rock-salt VC (space group Fm-3m, No. 225), (001) face, 14.4 Å film; DFT (PBEsol); calculated band gap 0.0 eV [observed: bulk VC (NaCl type, Fm-3m): band gap = 0 eV (a metal, no gap)]
Cd2MgZnTe4 (space group I-4, No. 82); HSE06@PBE; calculated band gap 1.8 eV
wurtzite BP; hybrid DFT (HSE06); calculated band gap 1.8 eV [observed: BP (phase not stated): band gap = 2.1 eV (approximate value)]
Hf4S3Te3Se2, sheet; DFT (r2SCAN); calculated band gap 0.0 eV
Sc2CN (space group P4/mmm), (110) surface, 4.6 Å film; DFT (PBE); calculated band gap 0.0 eV
ferroelectric LiTaO3, (11-20) face, 7.7 Å film; HSE06@PBE; calculated band gap 4.9 eV [observed: bulk LiTaO3 (R3c): band gap = 4.5 eV (UV absorption edge)]
Co2Ni2Cu (space group R-3m), (10-11) surface, 4.2 Å film; DFT (PBEsol); calculated band gap 0.0 eV
beta-Y2Si2O7 (space group C2/m); PBE0@PBE; calculated band gap 7.4 eV
AuPS4 (space group I-4, No. 82); DFT (PBE); calculated band gap 0.0 eV
CdI2-type HfS2; rev-vdW-DF2; calculated band gap 0.9 eV [observed: band gap = 1.96 eV]
MgZnSn6O8, sheet; HSE06@PBE; calculated band gap 3.5 eV
ZnTe (space group F-43m), (110) surface, 8.7 Å film; DFT (r2SCAN); calculated band gap 2.3 eV [observed: bulk ZnTe (sphalerite, F-43m): band gap = 2.25 eV (at Γ)]